Simulation summary

Calculations on Ti4Ru5Al (space group P4/mmm) with DFT-HSE06 yield a formation energy of -1.03 eV/atom.
Calculations on ordered Hf<sub>0.6</sub>Ti<sub>0.4</sub>Se<sub>1.6</sub>Te<sub>0.4</sub> (space group Cm, #8) with DFT-r2SCAN (remark: doubtful: it includes the strain energy of another functional's geometry) yield a formation energy of -1.32 eV/atom.
Calculations on Mg<sub>3</sub>Cd<sub>2</sub>HgTe<sub>6</sub> (space group Cm, #8) with DFT-PBEsol yield a formation energy of -0.55 eV/atom.
With DFT-r2SCAN, we obtain for SrNb<sub>2</sub>O<sub>6</sub> (space group P-31m, #162) a formation energy of -3.15 eV/atom.
With DFT-PBEsol, we obtain for MgSc4AgZn2 (space group R-3m) a formation energy of -0.26 eV/atom.
With DFT-HSE06, we obtain for SnGe<sub>4</sub>C (space group I-4m2, #119) (remark: doubtful: it includes the strain energy of another functional's geometry) a formation energy of 0.55 eV/atom.
With r2SCAN+D3(BJ), we obtain for a free-standing 2D crystal of Cu<sub>2</sub>TeCl<sub>6</sub> (space group R-3, #148) (thickness 1 layer) a formation energy of -0.60 eV/atom.
With r2SCAN+D3(BJ)-ATM+SOC, we obtain for TiIrPt (space group P6<sub>3</sub>/mmc, #194) (remark: doubtful: it includes the strain energy of another functional's geometry) a formation energy of -0.82 eV/atom.
Calculations on α-V<sub>2</sub>O<sub>5</sub> with GAM (remark: doubtful: it includes the strain energy of another functional's geometry) yield a formation energy of -1.88 eV/atom. In experiments on V2O5 (Pmmn), the formation enthalpy is -1551 kJ/mol, or -2.296 eV/atom (powder, 298 K, standard enthalpy quoted from the CRC Handbook).
Calculations on Au<sub>3</sub>In<sub>5</sub>Sn (space group Imm2, #44) with MACE-MPA-0 (machine-learned potential) yield a formation energy of -0.23 eV/atom.
Calculations on Sr<sub>4</sub>Nb<sub>3</sub>SbO<sub>14</sub> (space group Cm, #8) with SOGGA11 (remark: doubtful: it includes the strain energy of another functional's geometry) yield a formation energy of -2.36 eV/atom.
Calculations on Li<sub>2</sub>PbGeCl<sub>6</sub> (space group R3, #146) with DFT-r2SCAN yield a formation energy of -1.49 eV/atom.
Calculations on Pd<sub>3</sub>Al (space group I4/mcm, #140) with DFT-PBEsol yield a formation energy of -0.65 eV/atom.
With DFT-r2SCAN, we obtain for Mn<sub>2</sub>FeGa (space group F-43m, #216) (remark: doubtful: it includes the strain energy of another functional's geometry) a formation energy of 0.09 eV/atom.
With r2SCAN+D3(BJ)-ATM, we obtain for ordered In<sub>0.5</sub>Ga<sub>0.5</sub>P<sub>0.25</sub>Sb<sub>0.75</sub> (space group P3m1, #156) a formation energy of -0.21 eV/atom.
With DFT-PBEsol, we obtain for Pb<sub>3</sub>ZnSTe<sub>3</sub> (space group Amm2, #38) a formation energy of -0.35 eV/atom.
Calculations on ordered Zn<sub>0.2</sub>Cd<sub>0.8</sub>S<sub>0.4</sub>Te<sub>0.6</sub> (space group Cm, #8) with DFT-HSE06 yield a formation energy of -0.62 eV/atom.
Calculations on Sc<sub>2</sub>RuPd (space group P4/mmm, #123) with OFR2 (remark: doubtful: it includes the strain energy of another functional's geometry) yield a formation energy of -0.80 eV/atom.
Calculations on MgSc<sub>3</sub>Au<sub>2</sub> (space group P4/mmm, #123) with PET-OMat-S (machine-learned potential) yield a formation energy of -0.57 eV/atom.
Calculations on Ti<sub>2</sub>CoIn (space group C2/m, #12) with DFT-PBEsol yield a formation energy of -0.32 eV/atom.
With OFR2, we obtain for ordered Ga<sub>0.25</sub>In<sub>0.75</sub>Sb<sub>0.25</sub>P<sub>0.5</sub>As<sub>0.25</sub> (space group Cm, #8) (remark: doubtful: it includes the strain energy of another functional's geometry) a formation energy of -0.25 eV/atom.
With rVV10, we obtain for a 2D sheet of PtVSe3Te (space group #6) (1 layer) a formation energy of -0.30 eV/atom.
With DFT (LDA), we obtain for β-quartz GeO2 (space group P6222) (remark: doubtful: it includes the strain energy of another functional's geometry) a formation energy of -1.75 eV/atom. Experiment gives GeO2 (phase not stated) a formation enthalpy of -580 kJ/mol (298 K).
Calculations on Ba<sub>3</sub>Sr<sub>3</sub>Mg<sub>3</sub>ZnHg<sub>2</sub>N<sub>3</sub> (space group Pmmm, #47) with PET-OMat-S (machine-learned potential) yield a formation energy of -0.39 eV/atom.
Calculations on CaSiO<sub>3</sub>-walstromite with SevenNet-l3i5+D3(BJ) (machine-learned potential) yield a formation energy of -3.09 eV/atom. Measurements on it find a formation enthalpy of -3.379 eV/atom (wollastonite, 298 K, derived from reaction equilibria, phase equilibrium experiments).
With BEEF-vdW, we obtain for Co<sub>2</sub>GaSn<sub>3</sub> (space group Fmm2, #42) a formation energy of -0.04 eV/atom.
With rMS-RPBEl, we obtain for BaMg (space group P4/mmm) a formation energy of -0.04 eV/atom.
Calculations on ordered SnSi<sub>1.5</sub>Ge<sub>0.5</sub>C<sub>2</sub> (space group Imm2, #44) with r2SCAN+SOC (remark: doubtful: it includes the strain energy of another functional's geometry) yield a formation energy of 0.34 eV/atom.
With rev-vdW-DF2, we obtain for In<sub>2</sub>HfSe<sub>3</sub> (space group P2<sub>1</sub>/m, #11) a formation energy of -0.84 eV/atom.
With MS0, we obtain for Tl<sub>2</sub>WCl<sub>4</sub>Br<sub>2</sub> (space group C2/m, #12) (remark: doubtful: it includes the strain energy of another functional's geometry) a formation energy of -0.77 eV/atom.
With LAK, we obtain for ordered LiBiSe<sub>0.25</sub>S<sub>0.75</sub> (space group Cm, #8) (remark: doubtful: it includes the strain energy of another functional's geometry) a formation energy of -0.79 eV/atom.
With DFT-PBEsol, we obtain for Ni<sub>5</sub>Cu<sub>4</sub> (space group I4/mmm, #139) a formation energy of 0.03 eV/atom.